{"formula": "CoSO4·H2O", "sg": "C2/c", "xc": "r2SCAN+rVV10", "calculated Eg^dir [eV]": 1.77}
{"formula": "Sm2SnS5", "sg": "Pbam", "case": "no spin", "xc": "DFT (r2SCAN)", "remark": "4f levels left out", "calculated Eg^dir [eV]": 0.33}
{"formula": "HoYO3", "sg": "R32", "xc": "hybrid DFT (HSE06)", "remark": "4f levels left out", "calculated Eg^dir [eV]": 6.17}
{"formula": "AlSbO4", "sg": "P-42_1m", "xc": "r2SCANh", "calculated Eg^dir [eV]": 3.64, "mass density [g/cm^3]": 5.82, "energy above the lowest-energy combination of other phases [meV per atom]": -108}
{"formula": "cryolite-type Na3MnF6", "xc": "r2SCAN+U+rVV10", "calculated Eg^dir [eV]": 1.76}
{"formula": "Tl3BO3", "sg": "P63/m", "xc": "hybrid DFT (HSE06)", "calculated Eg^dir [eV]": 2.10, "mass density [g/cm^3]": 7.69, "energy above the lowest-energy combination of other phases [meV per atom]": -45}
{"formula": "ThO2", "sg": "P4/nmm", "measured": "ThO2 (fluorite (cubic), Fm-3m): band gap = 5.4 eV (single crystal, spectroscopic ellipsometry)", "xc": "hybrid DFT (HSE06)", "calculated Eg^dir [eV]": 3.67}
{"formula": "SrInGeH", "sg": "P3m1", "xc": "r2SCANh", "calculated Eg^dir [eV]": 1.32, "mass density [g/cm^3]": 5.25}
{"formula": "Na8Li2O5", "sg": "R-3m", "xc": "hybrid DFT (HSE06)", "calculated Eg^dir [eV]": 3.76}
{"formula": "CsRbSn2I6", "sg": "Fm-3m", "measured": "Cs0.5Rb0.5SnI3 (alloy, Pnma): band gap = 1.5 eV (film, photoluminescence peak)", "xc": "hybrid DFT (HSE06)", "calculated Eg^dir [eV]": 0.48}
{"formula": "Ba2SrWO6", "sg": "C2", "xc": "HSEsol", "calculated Eg^dir [eV]": 3.51, "mass density [g/cm^3]": 5.31}
{"formula": "TlAgHgTeSe", "sg": "Pnma", "xc": "hybrid DFT (HSE06)", "calculated Eg^dir [eV]": 1.12}